S4 W1 Zr1 (P-6m2) by GFN1-xTB (tight binding) (remark: doubtful: it relaxed to a cell whose proportions differ from the given one's by over 8%) => volume per atom 19.0 A^3/atom
Co2 Hf1 Mo1 Si2 (Pmc2<sub>1</sub>), (001) in-plane biaxial strain of +0.75% by PET-MAD-S 1.6 (machine-learned potential) => volume per atom 13.3 A^3/atom
C2 Ta1 W1 (P-6m2) by PBE => volume per atom 12.7 A^3/atom
O6 Sr2 Ti1 Zr1 (I4/m), (110) in-plane biaxial strain of -3% by PBE => volume per atom 12.6 A^3/atom
Cd3F2Br4 (I4/mmm), at 3 GPa by PBE => volume per atom 28.8 A^3/atom
Au1 Gd1 Ge3 (Cmmm) by PBE+U => volume per atom 21.7 A^3/atom
Al1 Hf2 N3 (Immm), at 12 gigapascals by revPBE => volume per atom 10.5 A^3/atom
Co6 Fe1 Pt1 (P4/mmm) by RPBE => volume per atom 12.1 A^3/atom
SrGa2 (P6/mmm) by PBEsol => volume per atom 25.1 A^3/atom
Cr9 Sc2 Y1 (R-3m) by PBE => volume per atom 14.8 A^3/atom
O4 Pb1 Sr2 (Pbam) by r2SCAN+D3(BJ) => volume per atom 15.6 A^3/atom [observed: volume = 15.47 Å³/atom (diffraction)]
Hf1 S2 Se2 Zr1 (C2), C2 atomic arrangement with 67% mixed pairs by r2SCAN => volume per atom 32.3 A^3/atom
V2GeO4F2 (Pnma), -1% biaxial strain in the (100) plane by PET-OMat-S (machine-learned potential) => volume per atom 11.9 A^3/atom [observed: unstrained V2GeO4F2 (Pnma): volume = 11.33 Å³/atom (diffraction)]
Ag1 Au3 Cd3 Co1 (P4mm) by PBE => volume per atom 18.2 A^3/atom
YLuAl2O6 (P-3m1) by MACE-MPA-0 (machine-learned potential) => volume per atom 11.7 A^3/atom
Al1 Mo6 Pt1 (Pm-3) by PET-OMat-S (machine-learned potential) => volume per atom 15.5 A^3/atom
Al1 N1 by PBEsol => volume per atom 10.5 A^3/atom [observed: volume = 10.43 Å³/atom (diffraction)]
CsLaSeTe (Pmm2) by PBE => volume per atom 53.9 A^3/atom
Hg6 S2 Se1 Te3 (P31m) by Stillinger-Weber (force field) => volume per atom 29.6 A^3/atom
delafossite PdCoO<sub>2</sub>, uniaxial strain ∥ [1-100]: -3% by PBEsol => volume per atom 9.9 A^3/atom
HfZrO4 (P-4m2), -3% biaxial strain in the (100) plane by PBEsol => volume per atom 10.6 A^3/atom
Au1 In1 S3 (Cc), (001) in-plane biaxial strain of +0.75% by PET-OMAD-S (machine-learned potential) => volume per atom 23.7 A^3/atom
Ni1 Si4 Ti1 (F222) by PBE => volume per atom 13.4 A^3/atom
In2PAs (Pmn21) by PBE+D3(BJ) => volume per atom 27.3 A^3/atom